| Compound | Symmetry | Theory | Result | expt. |
|---|---|---|---|---|
| Sr2FeIrO6 | No. 12 | PBE+U | largest atomic moment 3.83 μB; magnetisation 0.18 T; size of the spin polarisation at Fermi level 96 %; lead of parallel spins over the best other order -25 meV per magnetic atom | - |
| CeNiGe | No. 62 | r²SCAN | largest atomic moment 0.54 μB; magnetisation 0.00 T; size of the spin polarisation at Fermi level 0.0 %; lead of parallel spins over the best other order -17 meV per magnetic atom | - |
| TaMnB | No. 62 | r²SCAN | largest atomic moment 1.90 μB; magnetisation 0.00 T; size of the spin polarisation at Fermi level 0.0 %; lead of parallel spins over the best other order -5 meV per magnetic atom | - |
| GdAgAl | No. 189 | r²SCAN | largest atomic moment 7.23 μB; magnetisation 1.38 T; size of the spin polarisation at Fermi level 9 %; lead of parallel spins over the best other order 24 meV per magnetic atom | - |
| CrFe | No. 123 | PBE | largest atomic moment 1.11 μB; magnetisation 0.37 T; size of the spin polarisation at Fermi level 18 %; lead of parallel spins over the best other order 28 meV per magnetic atom | Fe0.5Cr0.5 (alloy, Im-3m): saturation moment per atom = 0.93 μB (saturation magnetisation at 0 K) |
| Tl2MnF6 | No. 129 | HSE06 | largest atomic moment 4.18 μB; magnetisation 0.00 T; lead of parallel spins over the best other order -12 meV per magnetic atom | - |
| Sr4Fe4O11 | C2/m | r²SCAN+U | largest atomic moment 3.78 μB; magnetisation 0.00 T; lead of parallel spins over the best other order -57.8 meV per magnetic atom | Sr4Fe4O11 (orthorhombic oxygen-vacancy-ordered perovskite, Cmmm): ordered moment = 3.55 μB (powder, for Fe, neutron diffraction) |
| TaMnPt2Sn2 | P-4m2 | r²SCAN | largest atomic moment 4.21 μB; magnetisation 0.38 T; size of the spin polarisation at Fermi level 99 %; lead of parallel spins over the best other order 22 meV per magnetic atom | - |